Crystal	Symmetry	Case	Theory	Result	expt.
Nb$_2$CoAl$_4$	Cm	-	r2SCAN+rVV10	net magnetization 0.22 μB/atom	-
AgGeBi$_2$Te$_4$	P2/m	at 2 GPa	r2SCAN	near-Fermi-level density of states (DOS, window half-width ≈ 0.2 eV) 0.554 states/eV per atom	-
Y2Mo2O7	Fd-3m	at 10 GPa	PBEsol+DMFT	maximum long-time d-shell magnetic moment in the paramagnetic phase 1.588 μB; maximum instantaneous local moment of a d shell 2.110 μB; quasi-particle mass in units of the bare band mass 3.481	-
platinum dioxide	Pa$\bar{3}$	+1.2% biaxial strain in the (111) plane	MACE-MPA-0 (machine-learned potential)	V/N 10.6 Å3/atom	-
Ti$_2$Co$_4$IrPt	P4/mmm	-	PBEsol	V/N 12.2 Å3/atom	-
Ba$_2$MnIn$_2$O$_6$	R$\bar{3}$m	-	HSE06	net magnetization 0.27 μB/atom	-
SnSi$_3$CGe$_3$	P3m1	-	GFN1-xTB (tight binding)	near-Fermi-level density of states (DOS, window half-width ≈ 0.2 eV) 0.149 states/eV per atom; shear modulus (VRH average) 32.85 GPa; VRH Young's modulus 87.27 GPa; C$_{11}$ 136.9 GPa; C$_{12}$ 70.63 GPa; C$_{13}$ 52.32 GPa	-
Ti2NbCo8Al	Fmmm	+2% biaxial strain in the (001) plane	PET-OMAD-S (machine-learned potential)	V/N 11.7 Å3/atom	-
Ge$_2$HgS$_2$Te	P$\bar{3}$m1	-	optB86b-vdW	near-Fermi-level density of states (DOS, window half-width ≈ 0.2 eV) 0.190 states/eV per atom	-
wolframite-type nickel molybdate	-	+1.6% uniaxial strain along [010]	SevenNet-0 (machine-learned potential)	V/N 11.2 Å3/atom	-
CH$_7$Ga$_3$O	P$\bar{1}$	-3.6% biaxial strain in the (010) plane, other dimensions held	r2SCAN0	computed energy gap 4.39 eV	-
cerium monosilicide	Pnma	+1.6% uniaxial strain along [010]	PBEsol	lattice constant a 8.030 angstrom; lattice constant b 3.896 angstrom; cell parameter along the c axis 5.730 angstrom; mass per unit volume 6.232 g/cc; average nearest-neighbour interatomic distance 2.734 angstrom; shortest Ce nearest-neighbour distance 2.997 angstrom	CeSi (Pnma): a = 8.301, b = 3.966, c = 5.965 Å (295 K, neutron powder diffraction, on the paper's own axes); unstrained CeSi (Pnma): density 5.67 g/cm³ (X-ray density)